Calculated properties

According to GGA-PBE, orthorhombic Pd2AuAgLi2O4 (space group Pmm2) ((1,1) superlattice) has an atomic volume of 12.9 Å^3/atom.

At the GGA-PBEsol level, MgCu2-type Fe2Zr shows an atomic volume of 13.8 Å^3/atom. Experiment gives it a volume of 14.83 Å³/atom (diffraction).

At the GGA-PBE level, In2AlGaPAs3 (space group P3m1) (3 + 3 superlattice) shows an atomic volume of 25.8 Å^3/atom.

According to rev-vdW-DF2, trigonal Sn2Ge2S3Se4Te (space group P3m1) ((4,4) superlattice) has an atomic volume of 23.9 Å^3/atom.